According to PBE, B19 TiAu [Pmma] has a density of states within about 0.2 eV of the Fermi level of 0.871 states/eV per atom, a mean Fermi velocity of 2.985 10⁵ m/s, a spin polarisation near the Fermi level of 26.54 %, a largest spin moment on one atom of 0.703 μB, a Drude plasma energy (mean over directions) of 3.898 eV and a resistivity times mean free path, ρλ (mean over directions) of 12.66 10⁻¹⁶ Ω m². Measurements on it find an ordered moment of 0.15 μB (orthorhombic Pmma, for Ti, neutron diffraction). According to PBEsol, TeO2 [P212121] has a lattice constant a of 4.259 Å, a lattice constant b of 4.931 Å, a lattice constant c of 8.533 Å, a density of 5.916 g/cm³ and a shortest distance from Te to another atom of 1.876 Å. In the lab, TeO2 (P212121) shows a = 4.351, b = 4.898, c = 8.576 Å (diffraction, on the paper's own axes). In the lab, TeO2 (α (paratellurite), P41212) shows a density of 6 g/cm³ (single crystal). At the r2SCAN+rVV10 level, monoclinic WNb3STe7 [Pm, no. 6] shows a density of 7.486 g/cm³, a mean distance to the nearest neighbour of 2.722 Å, a lattice constant a of 6.503 Å, a lattice constant b of 3.480 Å, a lattice constant c of 13.61 Å and a β of the conventional cell of 91.65 °. At the GW (G0W0@PBE) level, tetragonal zinc monoxide (ZnO) [P42/mnm, no. 136] shows a calculated band gap of 1.90 eV. In the lab, ZnO (wurtzite, P63mc) shows a band gap of 3.37 eV.